DFT-PBEsol run on NbMoO5 [Amm2], -1.5% biaxial strain in the (001) plane (remark: doubtful) finished: total magnetic moment per atom = 0.04 Bohr magnetons per atom
r²SCAN+rVV10 run on Li₂AgAl [No. 225] finished: D(E) averaged from about 0.2 eV below to about 0.2 eV above EF = 0.284 states/eV per atom, average Fermi velocity = 11.13 10⁵ m/s
MACE-MPA-0+D3(BJ) (machine-learned potential) run on KLaRu₂O₆ [No. 38] finished: minimum optical phonon frequency ω_min at the Γ point (imaginary modes negative) = 94.39 cm⁻¹
DFT-r2SCAN run on BaLa₂CoO₅ [No. 127] finished: maximum spin magnetic moment on a single atom = 2.580 μ_B
vdW-DF-C09 run on ordered CuIn₀.₅Ga₀.₅O₂ [No. 164] finished: volume = 12.5 Å³/atom
SCAN run on B2 IrAl [Pm-3m] finished: average Fermi velocity = 3.951 10⁵ m/s, Drude plasma energy ħω_p averaged over directions = 4.217 eV, mean ρ0 × λ over crystal directions = 26.00 10⁻¹⁶ Ω m²
DFT-PBE run on HfS₂ [No. 186] finished: electron band mass = 0.59 m_e
DFT (LDA) run on L10 NiCu, +1% uniaxial strain along [110], other dimensions held finished: average Fermi velocity = 2.909 10⁵ m/s, E(ε) − E(0) = 0.704 meV/atom, uniaxial stress σ (positive in tension) = 2.693 GPa
DFT-PBE run on ordered Hg₀.₅Zn₀.₅S [No. 156] (remark: without LO-TO splitting) finished: highest phonon wavenumber at q = 0 (without LO–TO splitting) = 307 cm⁻¹
revTPSS run on rock salt GaP [No. 225], at 1.5 GPa finished: calculated band gap = 0.00 eV; vs experiment: GaP (F-43m): band gap 2.25 eV (p-type)
HSE06@PBE run on MgZnPI [P3m1], at 4 GPa finished: calculated band gap = 1.95 eV
rev-vdW-DF2 run on Al₂B₄N₃As₃ [No. 156], on the lattice of Al2B4N3P3 finished: average distance from each atom to its closest neighbor = 1.903 angstrom, first-shell ⟨d⟩ at the As site = 2.755 angstrom
DFT-PBE run on CuIn₂Al₃O₈ [No. 8], +1.6% biaxial strain in the (001) plane (remark: doubtful) finished: D(E) averaged from about 0.4 eV below to about 0.4 eV above EF = 0.112 states/eV per atom, spin polarization around the Fermi energy = -23.97 %
DFT-PBEsol run on rock salt HfC, -1% uniaxial strain along [001] finished: minimum optical phonon frequency ω_min at the Γ point (imaginary modes negative) = 452.5 cm⁻¹
DFT-PBE run on tetragonal PbTiO₃ (remark: doubtful: it relaxed to a cell whose proportions differ from the given one's by over 8%) finished: minimum optical phonon frequency ω_min at the Γ point (imaginary modes negative) = 96.84 cm⁻¹
DFT (LDA) run on HfCo₄Al₈ [No. 139] finished: D(E) averaged from about 0.4 eV below to about 0.4 eV above EF = 0.624 states/eV per atom
MACE-MPA-0 (machine-learned potential) run on HfZr₂Ta₅Si₄ [No. 35] finished: compression modulus = 185 GPa
DFT-PBE run on ordered Ge₂.₅Si₀.₅N₄ [No. 166] finished: harmonic average of the effective mass of holes over crystal directions = 0.780 m_e
WC run on cubic Ba2BiTaO6 [Fm-3m] finished: calculated smallest valence-to-conduction band gap at the same k-point = 2.662 eV; vs experiment: Ba2BiTaO6 (R-3): band gap 3.2 eV (film, 40 nm, optical absorption)
DFT-PBE run on rock-salt TaC [Fm-3m], -3% uniaxial strain along [111], other dimensions held finished: D(E) averaged from about 0.2 eV below to about 0.2 eV above EF = 0.308 states/eV per atom, average Fermi velocity = 9.581 10⁵ m/s, E(ε) − E(0) = 17.82 meV/atom, uniaxial stress σ (positive in tension) = -17.39 GPa
DFT-PBEsol run on perovskite SrTaNO₂ [No. 140], +1.2% biaxial strain in the (001) plane finished: calculated band gap = 0.64 eV; vs experiment: unstrained SrTaNO2 (tetragonal perovskite, I4/mcm): band gap 2.1 eV (powder, diffuse reflectance)
SCAN run on Li2NaSb [Fm-3m], on the lattice of Li2NaBi (remark: doubtful) finished: minimum optical phonon frequency ω_min at the Γ point (imaginary modes negative) = 146.5 cm⁻¹
DFT-PBEsol run on VSnS₄ [No. 65], at 1.5 GPa finished: cell length a = 7.987 angstrom, b = 8.018 angstrom, length of lattice vector c = 3.723 angstrom, ρ = 4.150 g/cm^3, average distance from each atom to its closest neighbor = 2.365 angstrom, minimum distance from S to its nearest neighbors = 2.329 angstrom
DFT-PBE run on CsCl-type NiAl finished: E_f = -0.64 eV atom⁻¹; vs experiment: formation enthalpy -120 kJ/mol (thermochemical measurement)
GFN1-xTB (tight binding) run on GeSi5C6 [P31m] finished: volume = 11.5 Å³/atom
PET-OMat-S (machine-learned potential) run on Pb₃SnTi₂O₉ [No. 65], at 4.5 GPa finished: volume = 12.7 Å³/atom
WC run on ordered LiTa₀.₅Nb₀.₅O₃ [No. 146], +1.5% biaxial strain in the (0001) plane, other dimensions held finished: calculated band gap = 3.34 eV
DFT-PBEsol run on ordered Ga₀.₅Al₀.₅N [No. 5] finished: volume = 10.5 Å³/atom
PBE+D3(BJ) run on ordered Cd₀.₅Hg₀.₅S [No. 115], +4.5% shear strain between [110] and [001] finished: minimum optical phonon frequency ω_min at the Γ point (imaginary modes negative) = 30.09 cm⁻¹
DFT-r2SCAN run on Al2O3 [Pna21], -2.4% biaxial strain in the (010) plane finished: volume = 8.7 Å³/atom; vs experiment: unstrained Al2O3 (Pna21): volume 8.97 Å³/atom (diffraction)
DFT-PBEsol run on Ga3PAs2 [P63mc] finished: cell length a = 3.936 angstrom, length of lattice vector c = 19.48 angstrom, ρ = 4.956 g/cm^3, average distance from each atom to its closest neighbor = 2.402 angstrom, minimum distance from P to its nearest neighbors = 2.367 angstrom, longest P–neighbour distance in the first coordination sphere = 2.393 angstrom
DFT-PBE run on ordered Ga₀.₅Al₀.₅Sb₀.₂₅As₀.₇₅ [No. 8], +1.5% biaxial strain in the (010) plane finished: E(ε) − E(0) = 4.339 meV/atom, ⟨σ∥⟩ (tension positive) = 1.871 GPa